1. Nb2Ti3W3N8 [P3m1], +2% biaxial strain in the (0001) plane: DFT (LDA) DOS within ~0.4 eV of E_F 0.363 states/eV per atom
2. β-Co: DFT (LDA) Debye temperature from elastic wave velocities 562.2 K [experimental value: Debye temperature 410 K (cubic)]
3. Nb3HfO8 [Immm], under biaxial strain of -1% in the (001) plane: DFT-PBE unit-cell parameter a 6.060 angstrom, b lattice parameter 6.796 angstrom, lattice parameter c 6.999 angstrom, ρ 6.743 g/cm³, mean nearest-neighbour distance 2.035 angstrom, shortest O–X distance (X in the first shell) 2.014 angstrom
4. Ni6PtFe [P4/mmm]: DFT-PBE cell volume per atom 11.7 A^3/atom
5. anatase-type SnO2 [I41/amd]: DFT-PBEsol directionally averaged hole effective mass (harmonic mean) 3.327 m_0
6. cubic AgCs2SbCl6, uniaxial strain ε = -1% along [001]: PET-OMAD-S (machine-learned potential) cell volume per atom 29.4 A^3/atom [experimental value: unstrained AgCs2SbCl6 (Fm-3m): volume 30.32 Å³/atom (213 K, diffraction)]
7. ordered W0.2Mo0.8S2 [Cm]: PBE+D3(BJ) computed minimum vertical band gap 1.243 eV [experimental value: W0.2Mo0.8S2 (alloy, P63/mmc): optical gap 1.82 eV (monolayer, PL emission energy, photoluminescence)]
8. Nb4BCS2 [P-3m1]: SevenNet-0 (machine-learned potential) formation energy -0.86 eV per atom
9. hexagonal InGaO3 [P63/mmc], -3% biaxial strain in the (11-20) plane: HSE06@PBE computed minimum vertical band gap 3.846 eV [experimental value: unstrained InGaO3 (β-Ga2O3 type, C2/m): band gap 3.3 eV (approximate)]
10. spinel ZnIn2O4 [Fd-3m], -1.2% uniaxial strain along [001]: PET-MAD-S 1.6 (machine-learned potential) ΔE vs. the undeformed cell 0.749 meV atom⁻¹, σ_uniaxial (tensile > 0) -1.519 GPa
11. NaCd [Pmmn], -2.4% uniaxial strain along [100]: DFT-PBEsol cell volume per atom 23.8 A^3/atom
12. CuAu-ordered Ga0.5Al0.5N, -3% strain along the [001] axis, no transverse cell relaxation: DFT-PBEsol (remark: without LO-TO splitting) highest optical phonon frequency at Γ 711 cm⁻¹